DFT results

Ba1 Ga1 Zn1 in Imm2, #44, on the lattice of SrZnGa; HSE; calculated VBM–CBM gap 0.00 eV
Cs2 Mg2 O7 Si2 in P-31m, #162; GW (G0W0@r2SCAN); calculated VBM–CBM gap 7.19 eV
YAl2CNO in R-3m; GGA-PBEsol; elastic stiffness c33 269.1 GPa; elastic stiffness c44 127.8 GPa; Poisson's ratio (Hill) 0.225; longitudinal wave velocity of the polycrystalline aggregate 8.794 km/s; transverse elastic wave velocity in the polycrystal 5.239 km/s; Debye temperature from elastic constants 751.3 K
TaNi2Ag in P4/mmm, on the lattice of VNi2Ag; HSE; lowest Γ-point phonon frequency excluding acoustic modes (imaginary reported as negative) 102.3 cm^-1
YNbO4 in I41/amd, on the lattice of YVO4; r2SCANh; calculated Eg^dir 5.635 eV; vs experimental value: unstrained YNbO4 (C2/c): band gap = 4.1 eV (powder, absorption edge and luminescence excitation)
Cr1 Mo1 Ni8 in P4/m, #83; TM; formation enthalpy -0.02 eV per atom
Cu2 S3 Se1 Si1 Zn1 in Cm, #8; GGA-PBEsol; average volume per atom 18.3 Å³/atom
LaLuO3 in R-3; GGA-PBEsol; static relative permittivity 19.1; vs experimental value: LaLuO3 (perovskite, Pnma): static permittivity = 22 (single crystal)
Hg1 Pd1 Zr4 in P4/mmm, #123; BEEF-vdW; DOS within ~0.2 eV of EF 0.862 states/eV per atom; G_VRH 36.40 GPa; Young's modulus E in the Hill approximation 98.13 GPa; elastic stiffness c11 167.1 GPa; elastic stiffness c12 63.53 GPa; elastic stiffness c13 100.0 GPa
nickel(II) orthosilicate in Fd-3m, #227, +1.6% biaxial strain in the (110) plane, other dimensions held; TASK; maximum local spin moment 1.691 μB; vs experimental value: unstrained Ni2SiO4 (Pnma): ordered moment = 2.08 μB (for Ni, 2 K, neutron powder diffraction)
B2 Ga1 In1 N4 in I-42m, #121, +1.6% uniaxial strain along [001]; PET-OMat-S (machine-learned potential); average volume per atom 9.4 Å³/atom
La2Pt2Zn in C2/m; optPBE-vdW; calculated VBM–CBM gap 0.00 eV
Ca1 Ir4 Y1 in F-43m, #216; HSE; DOS within ~0.2 eV of EF 0.679 states/eV per atom; G_VRH 85.62 GPa; Young's modulus E in the Hill approximation 224.9 GPa; elastic stiffness c11 293.5 GPa; elastic stiffness c12 154.1 GPa; elastic stiffness c44 98.26 GPa
Ca1 O6 Sn1 Y2 in R3, #146; HSE (remark: without LO-TO splitting); highest Γ-point phonon frequency 610 cm^-1
Cd1 Se7 Zn6 in R3m, #160; GGA-PBEsol; Debye temperature from elastic constants 255.8 K
Ga2 Mg5 Ti1 in C222, #21; MACE-MPA-0 (machine-learned potential); lowest Γ-point phonon frequency excluding acoustic modes (imaginary reported as negative) 55.14 cm^-1
Hg1 Pb2 Sn1 Te4 in R3m, #160; r²SCAN; formation enthalpy -0.31 eV per atom
Ni1 Ta1 Ti2 in P4/mmm, #123; HSE; elastic stiffness c13 135.8 GPa; elastic stiffness c33 229.0 GPa; elastic stiffness c44 95.44 GPa; Poisson's ratio (Hill) 0.311; longitudinal wave velocity of the polycrystalline aggregate 5.450 km/s; transverse elastic wave velocity in the polycrystal 2.853 km/s
Cs1 In1 Se2 in C2/c, #15; PET-OMat-S+D3(BJ) (machine-learned potential); average volume per atom 36.9 Å³/atom
S3 Sn2 Ta1 Te3 in P3m1, #156; r2SCAN+rVV10; lowest Γ-point phonon frequency excluding acoustic modes (imaginary reported as negative) 15.68 cm^-1
Cu1 In1 Ti1 Zn1 in F-43m, #216; GGA-PBEsol; average volume per atom 15.4 Å³/atom
K1 Lu1 Se2 in P-3m1, #164, +2% biaxial strain in the (10-10) plane; r²SCAN; strain energy 5.909 meV per atom; mean in-plane stress (negative in compression) 1.626 GPa
Al3 As1 P2 in P3m1, #156; PET-OMAD-S (machine-learned potential); bulk modulus B 78 GPa
Ge1 In1 Sb1 Se4 in R3m, #160, +2.25% shear strain between [11-20] and [0001]; r2SCAN+rVV10; lowest Γ-point phonon frequency excluding acoustic modes (imaginary reported as negative) 34.14 cm^-1
Na2YSbTe4 in P2/m, on the lattice of Na2LaSbTe4; HSE; calculated Eg^dir 1.579 eV
K2 Pt1 in Fm-3m, #225; RPA@r2SCAN; formation enthalpy -0.04 eV per atom
barium yttrium oxide in Cmcm, #63; MACE-MPA-0 (machine-learned potential); formation enthalpy -3.37 eV per atom
Hf6 In3 Nb2 W1 in Cmmm, #65; HSE; average volume per atom 20.7 Å³/atom
Al1 Co2 Si1 in P4/mmm, #123; GAM; formation enthalpy -0.78 eV per atom
ordered Ga0.5Al0.5N in Pmmn, #59, -2% biaxial strain in the (100) plane; HSE; calculated Eg^dir 3.815 eV
ZrS2 in P63mc, -1.5% biaxial strain in the (0001) plane; BEEF-vdW; average volume per atom 24.3 Å³/atom
Fe1 Pt5 in Cmmm, #65; HSE; net magnetic moment μ 0.99 μB/atom